Calculated properties

## LaLi (#221)
LDA results
remark: without LO-TO splitting
ω_max(Γ): 320 cm-1

## Si2CO6 (#5)
PBE results
compression modulus: 81 GPa

## Al2S2Se (#164)
HSE06 results
calculated bandgap energy: 1.3 eV

## Ba3Mn2O5 (Immm)
PBE+U results
length of lattice vector a: 3.796 Å
b lattice parameter: 4.201 Å
unit-cell parameter c: 21.98 Å

## AgCuBr2 (#160), ε = +2.25% along [0001], all other strain components zero
GFN1-xTB (tight binding) results
calculated bandgap energy: 2.1 eV

## rhombohedral CrCl3 (R-3)
LDA results
net spin moment: 0.0 μB per atom
experimental value: saturation moment per atom = 0.75 μB (rhombohedral low-temperature phase, in a saturating field, 2 K, magnetization)

## Sr2HfTiO6 (#38)
r2SCAN results
remark: doubtful
direction-averaged hole mass mh (harmonic mean): 1.359 m0

## ScGaO3 (#161)
HSE06 results
calculated bandgap energy: 5.3 eV

## Au4CoAgSn6 (#156)
PBEsol results
average volume per atom: 21 Å³/atom

## K5RbS6 (#38)
PET-OMAD-S (machine-learned potential) results
compression modulus: 20 GPa

## Zn2ScAl3O8 (#166)
BLYP results
calculated bandgap energy: 3.8 eV

## Ge3C2S2 (#143), +3% equibiaxial strain in (0001)
r2SCAN results
average volume per atom: 21 Å³/atom

## Ga2SeTe2 (#166)
PBE+D3(BJ) results
ΔHf: -0.2 eV/atom

## NbWMo (P3m1), -3% biaxial strain in the (0001) plane
PBEsol results
lattice strain perpendicular to the (0001) planes: 3.797 %

## Heusler MnRu2Si (Fm-3m), +1.5% biaxial strain in the (001) plane
PBEsol results
average volume per atom: 13 Å³/atom

## Ba4CaZr5O15 (Cmmm), +2% uniaxial strain along [001]
PBE results
largest Ba–ligand distance in the first coordination shell: 3.094 Å
average lateral strain: -0.404 %